DFT-LDA predicts that the (010) surface of SnSi2CGe2 in Imm2 (5.8 Å film) has an average DOS within approximately ±0.2 eV of the Fermi level of 0.336 states/eV per atom.
r²SCAN gives an atomically thin sheet of SnPtS4 a CBM depth below vacuum of 4.9 eV.
GGA-PBE gives orthorhombic VWMoSi6(100) surface in Fmm2 (9.1-Å-thick slab) a work function φ of 4.2 eV.
GGA-PBEsol gives monoclinic SnGe2N4 in P2_1/m a V/N of 14 Å³/atom.
Measurements on MoP2 (orthorhombic Cmc21) find a band gap of 0 eV (metallic, no gap). GGA-PBEsol gives MoP2 in C2/m a calculated Eg of 0.0 eV.
PET-OMat-S (machine-learned potential) predicts that monoclinic FeNiSi2 in P2_1 has a lowest optical phonon frequency at Γ (imaginary shown as negative) of 173.1 cm⁻¹.
MS2 predicts that a neutral Sn-site vacancy in cubic barium tin oxide (40 atoms per supercell) (remark: doubtful: the moment doesn't fit the electron count, so bands are partly filled on this k-mesh) has a total magnetic moment per cell of 3.698 μB and a maximum local spin moment of 0.326 μB.
GGA-PBE gives the (110) surface of MgCdZn2O4 in Amm2 (7.7 Å film) an ionization potential (IP) of 5.3 eV.
GGA-PBE predicts that tetragonal NbSiAs(100) surface in P4/nmm (5.3-Å-thick slab) has an average DOS within approximately ±0.2 eV of the Fermi level of 0.868 states/eV per atom.
GGA-PBEsol predicts that the (010) face of monoclinic LiBO2 (lithium metaborate) in P2_1/c (4.4-Å-thick slab) has a γ_surf of 1.1 J/m².
Experimentally, MgO (Fm-3m) has an electron affinity of 1.2 eV. GGA-PBE gives B4 magnesia(10-10) surface (8.6-Å-thick slab) a CBM depth below vacuum of 2.6 eV.
GGA-PBEsol gives Pt2Ge in P31m an average DOS within approximately ±0.4 eV of the Fermi level of 0.222 states/eV per atom.